ZnSrOTe [P6_3mc, No. 186], biaxially strained by +1.5% in the (10-10) plane by DFT-LDA => calculated E_g 1.53 eV
cesium lithium sulfate [F-43m, No. 216] by r2SCAN meta-GGA (remark: without LO-TO splitting) => top zone-centre optical mode 1124 cm-1
NbV5 [P-3m1] by PET-MAD-S 1.6 (machine-learned potential) => V/N 14.3 Å3/atom
RbCu3O2 [P-3m1] by TASK => effective mass of electrons 1.87 m₀
AlGaCuNi [F-43m, No. 216] by DFT (PBEsol) => compression modulus 154 GPa
PdAgSn4 [P4/mmm] by MACE-MPA-0 (machine-learned potential) => V/N 25.1 Å3/atom
strontium mononitride [C2/m, No. 12] by r2SCAN+SOC => DOS within ~0.4 eV of E_F 0.450 states/eV per atom
Sn2RbCsO3 [R-3m, No. 166], biaxially strained by -0.8% in the (10-10) plane by HSE06 hybrid DFT => V/N 25.2 Å3/atom
Cu4ZrCd [F-43m, No. 216] by DFT (PBEsol) (remark: without LO-TO splitting) => top zone-centre optical mode 319 cm-1
RhIrSrS6 [P312, No. 149] by DFT (PBEsol) => heat of formation -0.57 eV per atom
HfZr3Sn2N2 [P3m1] by MACE-MPA-0 (machine-learned potential) (remark: without LO-TO splitting) => top zone-centre optical mode 447 cm-1
HfSi5C6 [R3, No. 146], biaxially strained by -3% in the (0001) plane by GFN1-xTB (tight binding) => strain energy per atom 27.05 meV per atom, avg. in-plane stress (+ = tension) -12.35 GPa
B2 iron monosilicide, (111) biaxial strain, ε_∥ = +2%, ε_⊥ = 0 by PET-MAD-S 1.6 (machine-learned potential) (remark: without LO-TO splitting) => top zone-centre optical mode 344 cm-1; vs measured: unstrained FeSi (cubic B20, P213): highest zone-centre phonon = 454 cm⁻¹ (single crystal, 4 K, far-infrared reflectivity)
In3AlZn2Y6 [I4mm, No. 107] by r2SCAN+SOC => calculated E_g 0.00 eV
Mo3Cu [P2/m], on the lattice of Mo3Ag by PET-OMat-S (machine-learned potential) => min. optical phonon freq. at Γ (imag. as negative) 67.83 cm-1
InNb2 [I4/mmm, No. 139] by PET-OMat-S (machine-learned potential) (remark: without LO-TO splitting) => top zone-centre optical mode 195 cm-1